DFT results

r²SCAN predicts that intermetallic Ti4Zn (No. 139) (under biaxial strain of +1.2% in the (100) plane) has an average volume per atom of 17 Å^3/atom.
PBEsol predicts that tetragonal AgInSe2 (-4.5% strain applied along the [110] axis) has an average volume per atom of 27 Å^3/atom. In the lab, unstrained AgInSe2 (I-42d) shows a volume of 27.00 Å³/atom (diffraction).
LDA gives MgHg2Zn2Te5 (R3m) an average volume per atom of 31 Å^3/atom.
r²SCAN predicts that Cd7MgSSe7 (No. 156) (under biaxial strain of -1.5% in the (0001) plane) has an average volume per atom of 28 Å^3/atom.